Crystal  Symmetry  Case  Functional  Remark  Result  experimental value
Al2GaIn3As6  Cm, No. 8  +1.2% biaxial strain in the (001) plane  r2SCANh  -  optical absorption threshold at 10 per micron 2.404 eV; reflectance at 589 nm 32.19 %; 589 nm refractive index 3.601; k (589 nm) 0.265; 193 nm refractive index 1.673; k (193 nm) 2.799  -
Sb2RuFeO6  Cm, No. 8  -  DFT (PBEsol)  -  net magnetization 0.5 μ_B/atom  -
CH4N2S  P-421m, No. 113  -  r2SCAN+D3(BJ)  -  average electron effective mass 1.76 m_0  -
cubic perovskite CrCaO3  -  -  PBEsol+DMFT  not the ground state  max. long-lived d moment (PM state) 1.606 Bohr magnetons; largest instantaneous d-shell moment m_inst 2.236 Bohr magnetons; quasiparticle mass renormalisation 3.111  -
VAg3Sc3Te8  R-3m, No. 166  at 6 GPa  N12  -  D(E) averaged from about 0.4 eV below to about 0.4 eV above EF 0.397 states/eV per atom; spin polarization near the Fermi level 40.62 %; maximum local spin moment 1.550 Bohr magnetons  -
CdLi2STe  P3m1, No. 156  +4.5% biaxial strain in the (0001) plane  DFT-LDA  -  average electron effective mass 0.13 m_0  -
IrAg2BaF8  P2/m, No. 10  -  DFT (PBEsol)  -  formation energy from the elements -1.9 eV atom⁻¹  -
hexagonal β-CuCNS  -  -4.5% uniaxial strain along [11-20]  HSE06 hybrid DFT  -  computed min. direct gap 3.548 eV; strain energy 3.925 meV atom⁻¹; axial stress under uniaxial loading (tensile positive) -1.514 GPa  CuCNS (rhombohedral beta-CuCNS, R3m): smallest direct gap 3.84 eV (film, UV-vis absorption)
Zn3Sn2CuO6  P4mm, No. 99  -  r2SCAN+D3(BJ)  doubtful: a missing or small moment may come from starting with too little spin, or none  D(E) averaged from about 0.4 eV below to about 0.4 eV above EF 0.282 states/eV per atom  -
Al3Ga2InN6  P3m1, No. 156  -0.75% biaxial strain in the (0001) plane  DFT (PBEsol)  -  a 3.174 angstrom; lattice constant c 15.72 angstrom; ρ 5.076 g/cc; mean nearest-neighbour (NN) spacing 1.920 angstrom; shortest In–X distance (X in the first shell) 2.061 angstrom; largest In–ligand distance in the first coordination shell 2.170 angstrom  -
Al2B3N5  I-4m2  -  SCAN+rVV10  -  cell volume per atom 8 Å³ per atom  -
Al10NiCo3Ti2  Amm2, No. 38  -0.8% uniaxial strain along [010]  EAM (force field)  doubtful: it relaxed to a cell whose proportions differ from the given one's by over 8%  cell volume per atom 15 Å³ per atom  -
InFe2Hf2  P4/mbm, No. 127  on the lattice of Ti2Fe2In  PBEsol+DMFT  -  max. long-lived d moment (PM state) 0.596 Bohr magnetons; largest instantaneous d-shell moment m_inst 1.771 Bohr magnetons; quasiparticle mass renormalisation 1.655  -
Cu4MnS5  I-4, No. 82  -1% biaxial strain in the (001) plane  MACE-MPA-0 (machine-learned potential)  -  strain energy 0.573 meV atom⁻¹; average in-plane normal stress (+ tensile, − compressive) -0.509 GPa  -
HgCdZn3SeTe4  Pm, No. 6  -  HSE06 hybrid DFT  -  computed band gap 0.8 eV  -
MoWSe4  Cmm2, No. 35  -  GFN1-xTB (tight binding)  doubtful: it relaxed to a cell whose proportions differ from the given one's by over 8%  cell volume per atom 19 Å³ per atom  -
orthorhombic NiTiSi  Pnma, No. 62  +3.6% shear strain between [010] and [001]  PET-OMat-S (machine-learned potential)  -  strain energy 5.844 meV atom⁻¹; shear component of the stress tensor 3.986 GPa  -
PdSi  Pm-3m, No. 221  -  DFT (PBEsol)  -  D(E) averaged from about 0.2 eV below to about 0.2 eV above EF 0.335 states/eV per atom; mean Fermi velocity ⟨vF⟩ 9.304 10⁵ m/s; polycrystalline shear modulus in the Voigt-Reuss-Hill approximation 29.75 GPa; Young's modulus (Voigt–Reuss–Hill average) 84.41 GPa; total-energy difference E − E_Pnma 267.3 meV atom⁻¹; Hill-averaged Poisson ratio 0.419  -
MgLi2SiTe4  I-42m  -  DFT (PBEsol)  -  formation energy from the elements -0.6 eV atom⁻¹  -
Mn2SiGe  P21, No. 4  +1.6% biaxial strain in the (001) plane, other dimensions held  PET-OMat-S (machine-learned potential)  -  strain energy 5.147 meV atom⁻¹; average in-plane normal stress (+ tensile, − compressive) 3.921 GPa  -
TiMnCu2S4  Fmm2, No. 42  on the lattice of Cu2MnZrS4  AM05  -  harmonic average of the effective mass of holes over crystal directions 0.944 m_0; maximum local spin moment 4.132 Bohr magnetons  -
Cu2Ni2CoRh  Cm, No. 8  -  DFT (PBEsol)  -  cell volume per atom 11 Å³ per atom  -
ZnMgC  P42/mmc, No. 131  -  DFT-LDA  -  optical absorption threshold at 10 per micron 1.674 eV; reflectance at 589 nm 38.10 %; 589 nm refractive index 3.966; k (589 nm) 0.984; 193 nm refractive index 1.653; k (193 nm) 2.722  -
CdMgSeTe  R3m  -  r2SCAN+rVV10  -  computed min. direct gap 1.505 eV  -